Compound  Symmetry  Case  Method  Result  expt.
TeSe₅  P1  Se-site Br (site 5 of 5), 10% Br doping  PBEsol  lattice constant a 4.128 Å; lattice constant b 6.586 Å; lattice constant c 6.776 Å; mean distance from the doped site to its 2 nearest neighbours 2.914 Å; change in volume per atom 2.234 %  -
alpha-anhydrous cadmium sulfate  Pmn2₁  O-site P (site 3 of 3), 1/16 substitution  PBEsol  lattice constant a 6.658 Å; lattice constant b 4.786 Å; lattice constant c 4.948 Å; mean distance from the doped site to its nearest neighbour 2.111 Å; change in volume per atom 7.067 %  -
trigonal elemental selenium  P3₂21  substitutional Sb, 5.56% Sb doping  PBE+D3(BJ)  lattice constant a 4.065 Å; lattice constant c 5.152 Å; mean distance from the doped site to its 2 nearest neighbours 2.665 Å; change in volume per atom 0.336 %  -
CuZr₂Sb₃  P4̄m2  -  PBEsol  lattice constant a 3.870 Å; lattice constant c 8.575 Å; density 7.903 g/cm³; mean distance to the nearest neighbour 2.861 Å; mean distance from Cu to its 8 nearest neighbours 2.849 Å  a = 3.94, c = 8.697 Å (diffraction)
SnZrGe2Si2N8  Pm  B substituting for Ge (site 1 of 2), 1 in 6  PBE  lattice constant a 8.198 Å; lattice constant b 3.111 Å; lattice constant c 8.233 Å; mean distance from the doped site to its 4 nearest neighbours 1.637 Å; change in volume per atom -2.476 %  -
lead zirconate titanate 50/50  Pm  O-site N (next to 1 Zr), 1/18 substitution  PBE  lattice constant a 4.178 Å; lattice constant b 7.993 Å; lattice constant c 4.312 Å; mean distance from the doped site to its nearest neighbour 2.193 Å; change in volume per atom 0.388 %  -
Ga3Te4  Fd-3m  Zn substituting for Ga (4-fold site), 16.7% Zn  r²SCAN  lattice constant a 11.68 Å; mean distance from the doped site to its 4 nearest neighbours 2.656 Å; change in volume per atom -1.339 %  -
W₃ReO₁₂  P4/mmm  -  r²SCAN  lattice constant a 7.596 Å; lattice constant c 3.797 Å  -
TiMo₃C₂N₂  P3̄m1  C-site P, 12.5% P doping  LDA  lattice constant a 2.875 Å; lattice constant c 11.18 Å; mean distance from the doped site to its 6 nearest neighbours 2.285 Å; change in volume per atom 2.597 %  -
Y₂Te₂Se  -  Te-site Br in a sheet, 1/14 substitution  PBEsol  lattice constant a 4.177 Å; height between the outermost atoms 6.921 Å; mean distance from the doped site to its 3 nearest neighbours 2.878 Å; change in area per atom -1.088 %  -
Rh₆B₂Sn₅  P6̄2m  -  PBEsol  lattice constant a 6.580 Å; lattice constant c 5.548 Å  a = 6.548, c = 5.573 Å (diffraction)
MoSi2-type Ti₂Zn  -  Zn-site Cd, 1/9 substitution  PBEsol  lattice constant a 2.970 Å; lattice constant c 10.81 Å; mean distance from the doped site to its 12 nearest neighbours 2.857 Å; change in volume per atom 1.534 %  -
RuPdSi₄  R3̄m  Si-site As (10-fold site), 6.25% As doping  PBEsol  lattice constant a 4.027 Å; lattice constant c 19.76 Å; mean distance from the doped site to its 10 nearest neighbours 2.715 Å; change in volume per atom 1.078 %  -
TaNbN  P3m1  -  PBEsol  lattice constant a 3.097 Å; lattice constant c 4.812 Å  -
zincblende magnesium monoxide  -  -  PBE  lattice constant a 4.607 Å; density 2.737 g/cm³; mean distance to the nearest neighbour 1.995 Å; shortest distance between two atoms 1.995 Å  MgO (periclase, Fm-3m): density 3.58 g/cm³ (298 K)
Mg₃Ag₂Te₄  P4̄3m  Te-site Bi, 1/16 substitution  PBEsol  lattice constant a 6.482 Å; mean distance from the doped site to its 5 nearest neighbours 2.861 Å; change in volume per atom 0.142 %  -
strontium diiodide  Pnma  I-site S (3-fold site), 1/16 substitution  PBE  lattice constant a 12.61 Å; lattice constant b 4.982 Å; lattice constant c 8.490 Å; mean distance from the doped site to its 3 nearest neighbours 3.009 Å; change in volume per atom -1.011 %  -
GeSb₂SeTe₃  -  Te-site Bi (next to 3 Ge) in a sheet, 1/12 substitution  PBEsol  lattice constant a 4.133 Å; height between the outermost atoms 10.82 Å; mean distance from the doped site to its 3 nearest neighbours 2.809 Å; change in area per atom -0.157 %  -
TlSbPBr  R3m  -  PBEsol  lattice constant a 3.972 Å; lattice constant c 24.10 Å  -
WMoTe4  Pm  -  PBE+D3(BJ)  lattice constant a 6.296 Å; lattice constant b 3.484 Å; lattice constant c 13.41 Å; density 8.938 g/cm³; mean distance to the nearest neighbour 2.738 Å; β of the conventional cell 93.78 °  -
In3GaSe4  P3m1  -  PBE+D3(BJ)  lattice constant a 3.964 Å; lattice constant c 16.58 Å  -
MnZn  Pm-3m  Ga substituting for Zn, 12.5% Ga  PBEsol  lattice constant a 2.933 Å; mean distance from the doped site to its 8 nearest neighbours 2.542 Å; change in volume per atom -0.324 %  -
Si₃GeO₈  C2  -  PBE  lattice constant a 7.187 Å; lattice constant b 7.179 Å; lattice constant c 7.086 Å  -
Mg₁₄ZnGa  Amm2  Mg-site Au (site 7 of 7), 1/28 substitution  PBE  lattice constant a 10.03 Å; lattice constant b 6.324 Å; lattice constant c 10.81 Å; mean distance from the doped site to its 12 nearest neighbours 3.054 Å; change in volume per atom -1.898 %  -